DFT results

Crystal & Symmetry & Case & Method & Result & measured \\
\hline
CuBi2LaSe5 & P3m1 & Cl substituting for Se (site 5 of 5), 1 in 20 & PBE+D3(BJ) & a 4.235 Å; unit cell dimension c 15.65 Å; average distance from the dopant site to its 3 nearest neighbors 2.873 Å; atomic volume change ΔΩ/Ω$_{0}$ 0.601 % & - \\
wurtzite magnesium telluride & P6$_{3}$mc, no. 186 & I$_{\mathrm{Te}}$, 1 in 18 & DFT (PBEsol) & a 4.611 Å; unit cell dimension c 7.326 Å; average distance from the dopant site to its 4 nearest neighbors 2.998 Å; atomic volume change ΔΩ/Ω$_{0}$ 0.934 % & - \\
CaMnSi & P4/nmm & - & DFT (PBE) & a 3.935 Å; unit cell dimension c 7.740 Å & a = 4.172, c = 7.121 Å (powder, neutron diffraction at low temperature) \\
BiSb$_{3}$Te$_{6}$ & - & P$_{\mathrm{Te}}$ (site 1 of 6) in a sheet, 1 in 12 & DFT (PBE) & a 4.268 Å; length of lattice vector b 7.401 Å; distance between the outermost atomic planes 7.577 Å; average distance from the dopant site to its 3 nearest neighbors 2.661 Å; ΔA$_{atom}$/A$_{atom}$ -2.736 % & - \\
zinc selenide & I$\bar{4}$m2, no. 119 & - & r2SCAN meta-GGA & a 4.007 Å; unit cell dimension c 5.661 Å; calculated density 5.274 g cm⁻³; mean nearest-neighbor separation 2.453 Å; mean bond length at the Se site for 4-fold coordination 2.453 Å & ZnSe (zincblende, F-43m): density 5.27 g/cm³ \\
TaWS$_{3}$Te & P3m1, no. 156 & - & rev-vdW-DF2 & a 3.336 Å; unit cell dimension c 12.61 Å & - \\
KInTe2 & I4/mcm & Pb substituting for In, 1 in 8 & DFT (PBEsol) & a 8.565 Å; unit cell dimension c 7.300 Å; average distance from the dopant site to its 4 nearest neighbors 3.001 Å; atomic volume change ΔΩ/Ω$_{0}$ 0.384 % & - \\
MoSeTe & P$\bar{6}$m2, no. 187 & Bi$_{\mathrm{Te}}$, 1 in 8 & r2SCAN+D3(BJ) & a 3.399 Å; unit cell dimension c 13.70 Å; average distance from the dopant site to its 3 nearest neighbors 2.863 Å; atomic volume change ΔΩ/Ω$_{0}$ 0.067 % & - \\
Al-Cu compound AlCu & P$\bar{1}$, no. 2 & Ag$_{\mathrm{Cu}}$ (site 1 of 3), 6.67% Ag & DFT (PBEsol) & a 4.078 Å; length of lattice vector b 6.355 Å; unit cell dimension c 6.370 Å; average distance from the dopant site to its 10 nearest neighbors 2.607 Å; atomic volume change ΔΩ/Ω$_{0}$ 1.749 % & - \\
TaNbWSi6 & P2 & In substituting for Si (next to 1 Nb, 9 Si, 1 Ta and 3 W), 1 in 24 & DFT (PBEsol) & a 4.730 Å; length of lattice vector b 6.554 Å; unit cell dimension c 4.760 Å; average distance from the dopant site to its 14 nearest neighbors 2.875 Å; atomic volume change ΔΩ/Ω$_{0}$ 1.807 % & - \\
SnPtS$_{3}$Se & P3m1, no. 156 & Bi$_{\mathrm{Se}}$, under -0.8% of biaxial strain in the (0001) plane (on the ordered crystal's own axes), 1 in 4 & PBE+D3(BJ) & a 3.618 Å; unit cell dimension c 11.38 Å; average distance from the dopant site to its 3 nearest neighbors 3.063 Å; atomic volume change ΔΩ/Ω$_{0}$ 2.248 % & - \\
indium nitride & - & Ge$_{\mathrm{In}}$, 1 in 18 & DFT (PBEsol) & a 3.521 Å; unit cell dimension c 5.704 Å; average distance from the dopant site to its 4 nearest neighbors 1.915 Å; atomic volume change ΔΩ/Ω$_{0}$ -1.388 % & - \\
chernovite-(Y) (yttrium arsenate) & - & - & DFT (PBEsol) & a 7.064 Å; unit cell dimension c 6.298 Å; calculated density 4.815 g cm⁻³; mean nearest-neighbor separation 1.805 Å; mean bond length at the As site for 4-fold coordination 1.709 Å & a = 7.046, c = 6.289 Å (single crystal, single-crystal X-ray diffraction), density 4.87 g/cm³ (chernovite) \\
Sc$_{3}$InN$_{4}$ (scandium indium nitride) & I4/mmm, no. 139 & - & r2SCAN meta-GGA & a 4.547 Å; unit cell dimension c 9.123 Å; calculated density 5.382 g cm⁻³; mean nearest-neighbor separation 2.248 Å; shortest interatomic distance 2.203 Å & - \\
Ca$_{2}$Mn$_{3}$O$_{8}$ (calcium manganese oxide) & C2/m, no. 12 & Cr$_{\mathrm{Mn}}$ (site 2 of 2), 1 in 6 & DFT (PBEsol) & a 10.96 Å; length of lattice vector b 5.860 Å; unit cell dimension c 4.906 Å; average distance from the dopant site to its 6 nearest neighbors 1.930 Å; atomic volume change ΔΩ/Ω$_{0}$ 0.354 % & - \\
olivine-type Mn$_{2}$SiS$_{4}$ & Pnma, no. 62 & Au$_{\mathrm{Mn}}$ (site 2 of 2), 1 in 8 & DFT (PBEsol) & a 12.58 Å; length of lattice vector b 7.241 Å; unit cell dimension c 5.875 Å; average distance from the dopant site to its 6 nearest neighbors 2.656 Å; atomic volume change ΔΩ/Ω$_{0}$ -0.136 % & - \\
In2Ga3As4Sb & R3m & Cd substituting for In (next to 4 As), 25% Cd & r2SCAN meta-GGA & a 4.172 Å; unit cell dimension c 52.05 Å; average distance from the dopant site to its 4 nearest neighbors 2.641 Å; atomic volume change ΔΩ/Ω$_{0}$ -0.466 % & - \\
Hf$_{2}$Nb$_{2}$Mo$_{2}$C$_{5}$ (hafnium niobium molybdenum carbide) & Cm, no. 8 & W$_{\mathrm{Mo}}$ (site 2 of 2), 25% W & DFT (PBEsol) & a 5.504 Å; length of lattice vector b 9.319 Å; unit cell dimension c 5.497 Å; average distance from the dopant site to its 5 nearest neighbors 2.161 Å; atomic volume change ΔΩ/Ω$_{0}$ -0.086 % & - \\
Ag-In-Sn compound Ag$_{9}$In$_{2}$Sn & P2/m, no. 10 & Cu$_{\mathrm{Ag}}$ (site 4 of 4), 1 in 18 & DFT (PBEsol) & a 5.863 Å; length of lattice vector b 4.113 Å; unit cell dimension c 9.259 Å; average distance from the dopant site to its 12 nearest neighbors 2.889 Å; atomic volume change ΔΩ/Ω$_{0}$ -1.232 % & - \\
lanthanum hexaboride & Pm$\bar{3}$m, no. 221 & Ca$_{\mathrm{La}}$, 1 in 4 & r2SCAN meta-GGA & a 4.148 Å; average distance from the dopant site to its 24 nearest neighbors 3.049 Å; atomic volume change ΔΩ/Ω$_{0}$ -0.298 % & - \\
CdZnO$_{2}$ (cadmium zinc oxide) & R3m, no. 160 & - & DFT (PBEsol) & a 3.366 Å; unit cell dimension c 17.02 Å & - \\
HgZnSe2 & R3m & - & DFT (PBE) & a 4.228 Å; unit cell dimension c 20.90 Å; calculated density 6.526 g cm⁻³; mean nearest-neighbor separation 2.540 Å; shortest interatomic distance 2.470 Å & - \\
aluminium phosphate & I$\bar{4}$, no. 82 & Ge$_{\mathrm{P}}$, 1 in 5 & DFT (PBEsol) & a 5.125 Å; unit cell dimension c 7.551 Å; average distance from the dopant site to its 4 nearest neighbors 1.737 Å; atomic volume change ΔΩ/Ω$_{0}$ 4.760 % & - \\
Cu$_{4}$NH & P$\bar{4}$2m, no. 111 & under +1.2% of biaxial strain in the (001) plane & DFT (PBEsol) & a 4.040 Å; unit cell dimension c 3.910 Å & - \\